With HSE, we obtain for Au-site Cd in AuAg2 in #71 (1/9 substitution) a density of states within about 0.4 eV of the Fermi energy of 0.269 states/eV per atom. With DFT-LDA, we obtain for a neutral N vacancy in Ca3GaN in Pm-3m (35-atom cell) a density of states within about 0.4 eV of the Fermi energy of 0.735 states/eV per atom. Calculations on MgV2O4 in #141 with DFT-LDA yield a density of states within about 0.4 eV of the Fermi energy of 0.674 states/eV per atom and a maximum site-projected spin moment of 1.759 μB. Experiment gives it an ordered moment of 0.7 μB (for V, neutron diffraction). With HSE, we obtain for Si-site Au in β-ZrSi in #63 (1/12 substitution) a density of states within about 0.4 eV of the Fermi energy of 0.321 states/eV per atom.